Computed values

α-MgCl₂ (R3̄m, No. 166)
functional: rev-vdW-DF2
volume: 22.2 Å³ per atom
expt.: volume = 21.88 Å³/atom (diffraction)

Zr₂La₂O₇ (C2/m, No. 12)
functional: r²SCAN
volume: 18.2 Å³ per atom
expt.: Zr2La2O7 (Fd-3m): volume = 14.26 Å³/atom (diffraction)

AuCuIn2Te4 (I-4)
functional: AM05+U
volume: 31.4 Å³ per atom

Ni₂Pt₇ (P3̄1m, No. 162), at 5 GPa
functional: r²SCAN+rVV10
volume: 14.1 Å³ per atom